With r2SCAN+U, we obtain for AgMnO2 (C2/m) a net moment of 0.0 μB/atom.
Experimentally, Bi4O7 (P-1) has a band gap of 1.82 eV (powder, UV-vis diffuse reflectance). Calculations on Bi4O7 (P-1) with HSE06 yield a calculated least direct gap of 2.54 eV, a density of 9.12 g/cm³ and an energy above competing phases of 4 meV/atom.
With r2SCAN, we obtain for the (114) surface of WMn2B4 (Immm) a work function of 4.4 eV.
With Boltzmann transport with scattering in proportion to the density of states (r2SCAN's bands fitted to HSE06's, with spin-orbit coupling), we obtain for Ga4SnSb2Te (I-42m) (temperature: 900, bands: hse06) a Seebeck coefficient without doping at 900 K, with scattering in proportion to the density of states of -342 μV/K.
With r2SCAN+DMFT at 600 K with a fixed double counting, we obtain for MnFe3Al4 (P4/mmm) a resistivity's change with a tenth of the assumed scattering rate of 15 %, a paramagnet's power factor at 600 K by DMFT of 0.1 μW/(cm K²) and an electrons' thermal conductivity at 600 K by DMFT of 13.74 W/(m K).
Calculations on Fe2Pt5 (C2/c) with r2SCAN, with independent particles yield a film's extinction coefficient k at 248 nm of 2.30 and a film's refractive index n at 248 nm of 1.43.
With r2SCAN, we obtain for Nb3Mo3SnSi (R3) a volume of 17 Å³/atom.
Calculations on BaZn (Pnma) with r2SCAN yield a plasma energy in r2SCAN of 2.59 eV, a resistivity at 300 K of a square wire 8 nm wide in r2SCAN of 101.8 μΩ cm, a phonon-limited resistivity at 77 K by Ziman's formula in r2SCAN of 28.53 μΩ cm, a Drude lifetime of the electrons at 300 K in r2SCAN of 5.9 fs, a rise of the phonon-limited resistivity with temperature at 300 K in r2SCAN of 0.339 % per K and a ratio of the highest to the lowest resistivity by direction in r2SCAN of 2.18.
Calculations on β-Ge3N4 (P63/m) with HSE06 yield a calculated least direct gap of 3.70 eV.
With r2SCAN+rVV10, we obtain for a (1 0 1)-oriented Ba3Ge2N2 surface (P21/m) a work function of 2.4 eV.
With perturbation theory (r2SCAN), we obtain for LaSc3Se6 (P21/m) an electronic permittivity, as AMSET was given it of 8.9.
Calculations on Er3Ga5O12 (Ia-3d) with HSE06+D3, of the electrons alone, at long wavelengths yield a birefringence of 0.000 and a refractive index of 1.910.
Calculations on Fe3Pd4 (C2/m) with r2SCAN yield a volume of 14 Å³/atom.
With r2SCAN+rVV10, we obtain for ZnGaPS (R3m) a volume of 20 Å³/atom.
With r2SCAN+rVV10, we obtain for C6O2N4F6 (P21/c) a bulk modulus of 13 GPa.
Calculations on the (010) surface of Rb3SbSe4 (Pnma) with r2SCAN+rVV10 yield an ionization energy of 4.4 eV.